Compound	Symmetry	Case	Method	Remark	Calculated smallest direct gap [eV]	measured
rutile HfO2	P42/mnm	+3% biaxial strain in the (001) plane	LDA	-	3.646	unstrained HfO2 (phase not stated): smallest direct gap = 5.9 eV
Sn2SbS2Br3	Cmc2_1	-	HSE06@PBE	-	1.574	-
PbHfBiLiO6	F-43m	at a pressure of 9 GPa	LDA	-	1.168	-
rock-salt PbTe	-	at a pressure of 3 GPa	PBE0@PBE	-	1.308	PbTe (rocksalt, Fm-3m) at ambient pressure: smallest direct gap = 0.32 eV (300 K)
AlGa2As2Sb	Imm2	-	HSEsol	-	1.174	-
AlCsH4	I-4m2	-	HSE06@PBE	-	5.594	-
Sc2GeSiO7	Cm	with the lattice vectors of In2GeSiO7	PBEsol0	-	6.946	-
GeBiSbTe4	-	isolated sheet, isotropic in-plane strain of +2.4%	GGA-PBE	doubtful: the gap is so narrow that the bands may be crossed or inverted	0.375	-
AlBN2	R3m	-	HSE06@PBE	-	5.384	-
AgK5Se3	P-62m	-	HSE06	-	2.002	-
TaLi2PO6	R-3	-	HSE06@PBE	-	5.698	-
MoCrO6	-	isolated sheet, isotropic in-plane strain of -1%	HSE06	-	2.759	-
ZnAu2SiS4	I-42m	-	HSE06	-	1.437	-
GeSiO4	Cc	+2% biaxial strain in the (100) plane, other dimensions held	HSE06@PBE	-	6.546	-
BaLi2SnSe4	I-42m	-	GGA-PBE	-	1.608	band gap = 2.18 eV (powder)
B6N5P	P-6m2	-	PBE+D3	-	0.469	-
Sn2GeSiO8	Cmm2	uniaxially strained by -3% along [001]	GGA-PBEsol	-	1.693	-
wurtzite AlP	P63mc	at 4 GPa	GGA-PBE	-	2.549	AlP (F-43m) at ambient pressure: smallest direct gap = 3.62 eV
trigonal Te	P3221	+2.4% uniaxial strain along [0001]	GGA-PBE	doubtful: the gap is so narrow that the bands may be crossed or inverted	0.039	unstrained Te (hexagonal, P3121): band gap = 0.34 eV
brownmillerite In2Ba2O5	-	uniaxially strained by -1% along [100]	HSE06@PBE	-	2.326	In2Ba2O5 (Ima2): optical gap = 2.94 eV (at an unstated temperature, by diffuse reflectance spectroscopy, on a polycrystal)
rhombohedral TiBaO3	-	uniaxially strained by +1% along [0001]	GW (G0W0@LDA)	-	4.899	unstrained TiBaO3 (tetragonal, P4mm): smallest direct gap = 3.05 eV (single crystal, 298 K, from k^2 extrapolation, optical absorption edge)
zinc-blende GeC	F-43m	-0.75% biaxial strain in the (110) plane	WC	-	3.870	-
ZrAl2SrO6	Imm2	at a pressure of 3 GPa	PBE0@PBE	-	6.186	-
La2MgO4	I4/mmm	-	HSE06	-	3.997	-